DFT results

In2SeBr4 (I4/mmm, no. 139) was studied in HSE06, where its calculated energy band gap equals 1.98 eV.

Within RS-DDH, GaAl3N4 (R3m, no. 160) ((0001) biaxial strain, ε_∥ = +2%, ε_⊥ = 0) is found to have a calculated energy band gap of 4.67 eV. As measured, Al0.75Ga0.25N (alloy, wurtzite, P63mc) has a band gap of 5.25 eV (film, 300 K, deep-UV photoluminescence).

Within r2SCAN, HfSeH2 (Pmn2_1, no. 31) (uniaxial strain ε = -2% along [100]) is found to have a calculated energy band gap of 0.46 eV.

Within HSE06, MgHgPb2As3P (P1) is found to have a calculated energy band gap of 0.00 eV.

MgZnSeS (P1, no. 1) (+1.2% biaxial strain parallel to (001)) was studied in HSE06, where its calculated energy band gap equals 2.91 eV.

Within LDA, 1T-titanium(IV) selenide (uniaxial strain ε = +3.6% along [11-20]) is found to have a calculated energy band gap of 0.00 eV. In the lab, unstrained TiSe2 (P-3m1) shows a band gap of 0.07 eV.

NbHfS4 (P-6m2, no. 187) was studied in HSE06+D3(BJ), where its calculated energy band gap equals 0.00 eV.

Sn5SSe2Te2 (R3m, no. 160) (constrained to the Pb5SSe2Te2 lattice) was studied in PBEsol, where its calculated energy band gap equals 0.20 eV.

La4Zn3Ga (R-3m, no. 166) was studied in HSE06, where its calculated energy band gap equals 0.00 eV.

Ca4SSe3 (Cmmm, no. 65) was studied in WC, where its calculated energy band gap equals 1.99 eV.

CrRu3 (Pm-3m, no. 221) was studied in PBEsol+DMFT, where its calculated energy band gap equals 0.00 eV.

Within r2SCAN+D3(BJ), SrAlF6 (Fm-3m, no. 225) ((001) biaxial strain, ε_∥ = +3.6%, ε_⊥ = 0) is found to have a calculated energy band gap of 0.00 eV.

Mg2V2I3Br5 (Cm, no. 8) was studied in evGW@r2SCAN (remark: not the ground state), where its calculated energy band gap equals 4.37 eV.

Within AM05, Ba4SbAs (P4/mmm, no. 123) (constrained to the Sr4SbAs lattice) is found to have a calculated energy band gap of 0.00 eV.

Within HISS, CaCoRuGe2 (I-4m2, no. 119) is found to have a calculated energy band gap of 0.00 eV.

Ga6PAs4Sb (P3m1, no. 156) was studied in WC, where its calculated energy band gap equals 0.00 eV.

indium orthophosphate (Cmmm, no. 65) was studied in HSE06, where its calculated energy band gap equals 3.12 eV. Experimentally, InPO4 (orthorhombic, Cmcm) has a band gap of 4.5 eV.

GaBAsSb (P3m1, no. 156) was studied in HSE06 (remark: doubtful), where its calculated energy band gap equals 0.44 eV.

Within HSE06, CdHg3S4 (I-42m, no. 121) is found to have a calculated energy band gap of 0.82 eV.

AlGaTe2 (Cm, no. 8) was studied in LMBJ, where its calculated energy band gap equals 1.83 eV.

Within HISS+SOC, Mo4W5 (P-3m1, no. 164) (sheared by +4.5% between the [1-100] and [0001] axes) is found to have a calculated energy band gap of 0.00 eV.

Within LDA, MgBiSbF12 (P1, no. 1) (+3% biaxial strain parallel to (001)) is found to have a calculated energy band gap of 2.82 eV.

Within HSE06, K2SeS (P63mc) is found to have a calculated energy band gap of 2.29 eV.

Ta4Pt (C2/m, no. 12) was studied in PBEsol, where its calculated energy band gap equals 0.00 eV.